Computed values

BaUN3 [Pm-3m] / DFT-PBE / density: 8.48 g/cm³ / energy above competing phases: -8 meV/atom / cohesive energy: 5.80 eV/atom / states at Fermi level: 0.63 per eV per atom
Ba2Nb5O8 [#123] / DFT-r2SCAN / calculated band gap: 0.00 eV
TlZnGaO4 [#160] / DFT-r2SCAN / energy of formation: -1.46 eV/atom
CuBr2 (copper(II) bromide) [#14] / r2SCAN+rVV10 / largest atomic moment: 0.49 μB / magnetisation: 0.00 T / lead of parallel spins over the best other order: -7.8 meV per magnetic atom; vs observed: CuBr2 (C2/m): ordered moment = 0.39 μB (for Cu, 1.8 K, neutron powder diffraction)
LiAlTi2O6 [#146] / DFT-r2SCAN / energy of formation: -3.17 eV/atom
Ra2SiS4 [C2/m] / r2SCANh / calculated band gap: 3.88 eV
Ru2ZrSn [#225] / DFT-HSE06 / calculated least direct gap: 0.53 eV
NbI2Cl [#2] / r2SCAN+D4 / net moment: 0.00 μB/atom
HfBr2Cl [#38] / HSEsol / volume: 32.0 Å³/atom
CsSb [P3121] / HSEsol / net moment: 0.00 μB/atom
Rb2SiAs2 [#72] / DFT-HSE06 / calculated least direct gap: 2.06 eV
Li3CrF6 [#148] / r2SCAN+U / density: 3.11 g/cm³ / energy above competing phases: 17 meV/atom
Re2Se3S [P-1] / r2SCAN+rVV10 / energy of formation: -0.51 eV/atom
AcAsTe [#62] / DFT-PBE / net moment: 0.00 μB/atom
ordered Cs0.2Li0.8Cl [#115] / r2SCAN+rVV10 / volume: 22.8 Å³/atom
ScMgIn [#65], (010) surface, a different cut / DFT-r2SCAN / surface energy: 1.00 J/m2
Ba2NiOsO6 [Fm-3m] / DFT-r2SCAN / largest atomic moment: 1.71 μB / magnetisation: 0.36 T / size of the spin polarisation at Fermi level: 100 % / lead of parallel spins over the best other order: 9 meV per magnetic atom; vs observed: ordered moment = 2.13 μB (for Ni, 5 K, neutron powder diffraction in 45 kOe); Ba2NiOsO6 (P-3m1): saturation moment per atom = 0.071 μB (powder, 5 K, SQUID isothermal magnetization)
GdC3 [#71] / DFT-r2SCAN / density: 6.71 g/cm³ / cohesive energy: 6.82 eV/atom / states at Fermi level: 0.26 per eV per atom
Al5CrO6(OH)6 [#11] / r2SCAN+U (remark: the magnetic order is undecided) / net moment: 0.00 μB/atom
KVMoO6 [#8] / DFT-PBEsol / density: 3.73 g/cm³
CsScSiO4 [#216] / DD-r2SCANH with spin-orbit coupling / excess of the least direct gap over the band gap by DD-r2SCANH: 0.00 eV
NbBeGe [#62] / DFT-r2SCAN / density: 7.22 g/cm³ / cohesive energy: 5.01 eV/atom / states at Fermi level: 0.41 per eV per atom
NaLiTiO3 [#5] / DFT-HSE06 / calculated least direct gap: 5.08 eV / density: 3.50 g/cm³
Cs2PdI6 [Fm-3m], gap: HSE06, wavelength: 589, thickness: 500 / r2SCAN with independent particles and HSE06's gap, at 589 nm / refractive index at 589 nm: 1.86 / birefringence at 589 nm: 0.000